According to TPSS, Ag4Pd (Ccce) has a density of states within about 0.2 eV of the Fermi level of 0.286 states/eV per atom.

At the HSE06@PBE level, AlIn₃O₆ (R3) (biaxially strained by -3% in the (101̄0) plane) shows a theoretical smallest direct gap of 3.306 eV.

When SrTiO3 (cubic perovskite, Pm-3m) is measured, the smallest direct gap is 3.75 eV. According to mBJ, SrTiO₃ (strontium titanate) (R3m) has a theoretical smallest direct gap of 3.371 eV.

In the lab, unstrained ZrSiO4 (I41/amd) shows a volume of 10.94 Å³/atom (diffraction). At the PBEsol level, zircon-type ZrSiO₄ (+1.5% [001] uniaxial strain) shows a volume of 11 Å³ per atom.

According to GFN1-xTB (tight binding), Mo3ReS5Se3 (P3m1) (-1.2% uniaxial strain along [11-20]) (remark: doubtful: it relaxed to a cell whose proportions differ from the given one's by over 8%) has a volume of 18 Å³ per atom.

According to MACE-MPA-0 (machine-learned potential), Co5NiSi3 (Amm2) has a shear modulus (Hill average) of 70.89 GPa, a Young's modulus (Hill average) of 190.8 GPa, a Poisson's ratio (Hill average) of 0.346, a longitudinal speed of sound in a polycrystal of 6.445 km/s, a transverse speed of sound in a polycrystal of 3.129 km/s and an elastic Debye temperature of 468.6 K.

According to rev-vdW-DF2, Sc2Ge2Te5 (P3m1) (P3m1 order with 29% unlike pairs) has a theoretical band gap of 0.0 eV.

At the PBEsol level, Al₂NP (P3m1) (biaxially strained by +2.4% in the (0001) plane) (remark: without LO-TO splitting) shows a top optical phonon of 643 cm⁻¹.